First-principles data

optB88-vdW gives hexagonal TaSi (P63/mmc, #194) (at 4.5 GPa) an atomic volume of 20.3 A^3/atom.
As measured, unstrained MgCl2 (P-3m1) has a volume of 22.68 Å³/atom (diffraction). PBEsol+D3 predicts that MgCl2 (P42/mnm) (+1% biaxial strain in the (001) plane) has an atomic volume of 21.3 A^3/atom.
optB88-vdW gives TaNb4P5 (C2/m) an atomic volume of 16.6 A^3/atom.
DFT (r2SCAN) gives rhombohedral B5P3As2 (R3m, #160) (+3% biaxial strain in the (0001) plane) an atomic volume of 13.1 A^3/atom.
PBE+D3(BJ) predicts that CaCdAsI (Pmm2) (at 1 GPa) has an atomic volume of 36.1 A^3/atom.
GFN1-xTB (tight binding) gives orthorhombic Si2CN4 (Aea2, #41) (+2% biaxial strain in the (001) plane) an atomic volume of 14.7 A^3/atom.
DFT (PBEsol) gives monoclinic GaAlP2 (Cm, #8) (Cm order with 50% unlike pairs) an atomic volume of 20.3 A^3/atom.
DFT (PBE) gives rhombohedral HfZrNO (R3m, #160) an atomic volume of 12.0 A^3/atom.
DFT (PBEsol) predicts that BaSrBi6 (P4/mmm) (-3% uniaxial strain along [100]) has an atomic volume of 31.8 A^3/atom.
MEAM (force field) gives tetragonal MnFeNi6 (P4/mmm, #123) (+0.8% biaxial strain in the (001) plane) an atomic volume of 11.3 A^3/atom.
r²SCAN+rVV10 predicts that WVS2Te2 (P-6m2) has an atomic volume of 21.4 A^3/atom.
MACE-MPA-0 (machine-learned potential) gives monoclinic PtIr3 (P2/m, #10) an atomic volume of 15.2 A^3/atom.
DFT (PBE) predicts that Cd2AsH (P4/mmm) has an atomic volume of 19.1 A^3/atom.
PBE+U gives hexagonal EuIr9P5 (P63/mmc, #194) an atomic volume of 16.6 A^3/atom.
Experiment gives unstrained Ge (P43212) a volume of 20.45 Å³/atom (diffraction). Tersoff (force field) gives Ge (P43212) (+1.2% uniaxial strain along [110]) an atomic volume of 21.9 A^3/atom.
In experiments on Fe3O4 (Fd-3m) at ambient pressure, the volume is 10.57 Å³/atom (diffraction). DFT (PBEsol) gives inverse spinel Fe3O4 (at 4 GPa) an atomic volume of 9.9 A^3/atom.